spinel Cu2GeO4 / r2SCAN+rVV10 / ΔEf: -1.22 eV per atom
NaSrBr3 (Cmcm) / DFT (r2SCAN) / mean atomic volume: 29.9 Å3/atom
Sc4ZrO (C2/c, No. 15), (110) surface plane / the study of a molecule's splitting in DFT (r2SCAN, on a path from the gas that only a learned potential relaxed) (remark: on (110)) / H2 dissociation barrier starting from the gas-phase molecule at the r2SCAN level: 0 eV
orthorhombic tungsten monoboride, (111) surface plane, sites: 1 / RPA, on RPBE's structures / RPA adsorption energy of C: 1.68 eV / RPA adsorption energy of O: -0.82 eV / E_ads(C) − E_ads(O) (RPA): 2.49 eV
dicalcium ruthenate (Ca2RuO4) (Pbca, No. 61) / r2SCAN+rVV10 / mean atomic volume: 12.4 Å3/atom [experiment: volume 12.69 Å³/atom (diffraction)]
1T-chromium diselenide / r2SCAN+U+rVV10 / ΔEf: -0.51 eV per atom
orthorhombic perovskite lanthanum gallate / an optimally tuned hybrid (PBE-based) / tuned fraction of short-range exact exchange: 24.5 % / spread of the Wannier function used for tuning: 1.46 Å²
HfIrGa (Pnma) / DFT (r2SCAN) / mean specific surface energy of the Wulff polyhedron: 1.77 J m⁻² / largest {hkl} Wulff area fraction: 22 % / flatness of the minimum-surface-energy crystal shape: 1.177 / elongation of the equilibrium morphology: 1 / sphericity of the Wulff shape: 0.96 / formation energy of a 5 nm nanoparticle: -0.645 eV per atom
Cu2MnSiSe4 (Pmn21) / r2SCAN+rVV10 / modulus of elasticity in shear: 24 GPa / Young's modulus of elasticity: 65 GPa
Cu2MgGeSe4 (Pmn21, No. 31) / hybrid DFT (HSE06) / theoretical smallest direct band-gap energy Eg,dir: 1.40 eV / theoretical Eg (with SOC): 1.35 eV / mass density: 4.88 g/cm^3 / formation energy ΔEcp relative to the most competing phases: -4 meV atom⁻¹
Sc2N (P-3m1, No. 164), (01-13) surface plane / DFT (r2SCAN) / surface energy per unit area: 1.49 J m⁻²
Ca5Ge2N6 (C2/c), (11-2) surface / DFT (r2SCAN) / VBM depth below vacuum: 3.54 eV